Calculated properties

| compound | space group | case | theory | volume [Å³ per atom] | experiment |
|---|---|---|---|---|---|
| hexagonal Al2CuAgO4 | P-6m2 | - | GGA-PBEsol | 10.4 | - |
| tetragonal Au2InSb | P4/mmm | - | PBEsol+D3(BJ) | 21.6 | - |
| L12 Fe3Ga | Pm-3m | - | r²SCAN | 12.1 | volume 12.67 Å³/atom (diffraction) |
| monoclinic C10H8BrN3O2 | P21/m | - | r2SCAN+D3(BJ) | 10.6 | volume 11.25 Å³/atom (295 K, diffraction) |
| o-MAX TiMo2AlC2 | - | - | r2SCAN+SOC | 12.1 | - |
| AuGa3As2Se2 | P-4m2 | - | r²SCAN | 23.7 | - |
| monoclinic La4SeS3O4 | Cm | external pressure of 2 GPa | r²SCAN | 19.4 | - |
| β-cristobalite silicon dioxide | I-42d | -2.4% (100) biaxial strain | PET-MAD-S 1.6 (machine-learned potential) | 14.2 | unstrained SiO2 (P3121): volume 12.62 Å³/atom (diffraction) |